Computed values

Compound  Symmetry  Case  Functional  Remark  Result  expt.
WS3 (tungsten trisulfide)  P4/ncc  -  PBE  -  density 4.184 g/cm³; mean distance to the nearest neighbour 2.225 Å; lattice constant a 5.848 Å; lattice constant c 13.00 Å; mean distance from the S site to its first shell of neighbours 2.294 Å  -
rosiaite-type calcium metaantimonate  -  -  PBEsol  without LO-TO splitting  top optical phonon 648 cm⁻¹  -
ScGaAl6N8  Pm  -  PBEsol  -  calculated band gap 3.61 eV  -
Na2Zn2SiSe  P4mm  under biaxial strain of +1.5% in the (001) plane  PBEsol  -  energy relative to the unstrained cell 2.037 meV/atom; mean in-plane stress, positive in tension 1.241 GPa  -
Ga5AlN6  R3  uniaxial [0001] strain of -0.8%  HSE06@PBE  -  calculated band gap 3.37 eV  -
SiGe7  Pmm2  -  GFN1-xTB (tight binding)  -  volume 24.0 Å³ per atom  -
Y2GeSiO7  C2/m  uniaxial [100] strain of -3%  r2SCAN  -  mean electron mass 0.50 electron masses  -
Fe2PtPd  P4/mmm  under biaxial strain of -2% in the (100) plane  MACE-MPA-0 (machine-learned potential)  -  energy relative to the unstrained cell 8.004 meV/atom; mean in-plane stress, positive in tension -4.705 GPa  -
AlVS4  I-4  -  PBEsol  without LO-TO splitting  top optical phonon 479 cm⁻¹  -
KCd4P3  R-3m  -  PBEsol  without LO-TO splitting  top optical phonon 268 cm⁻¹  -
TiW  Cmmm  under biaxial strain of -2% in the (001) plane  PBE  -  lowest optical phonon at the zone centre (negative if imaginary) 147.5 cm⁻¹  -
BaSrZr2O6  Fm-3m  -  PET-OMat-S (machine-learned potential)  -  lowest optical phonon at the zone centre (negative if imaginary) -130.6 cm⁻¹  -
PtAuNi2Si2  P3m1  under biaxial strain of -1.5% in the (0001) plane  PBE  -  density of states within about 0.2 eV of the Fermi level 0.389 states/eV per atom  -
SbFeO2F2  C2/c  +1% biaxial strain in the (100) plane  PBEsol  -  volume 13.4 Å³ per atom  unstrained SbFeO2F2 (C2/c): volume = 13.15 Å³/atom (293 K, diffraction)
Li4SnSiP4  Amm2  -  SevenNet-l3i5 (machine-learned potential)  doubtful: it relaxed to a cell whose proportions differ from the given one's by over 8%; without LO-TO splitting  top optical phonon 529 cm⁻¹  -
C15 ZrMn2  Fd-3m  -  PW91  -  density of states within about 0.2 eV of the Fermi level 1.015 states/eV per atom; spin polarisation near the Fermi level 41.05 %; largest spin moment on one atom 0.858 μB  -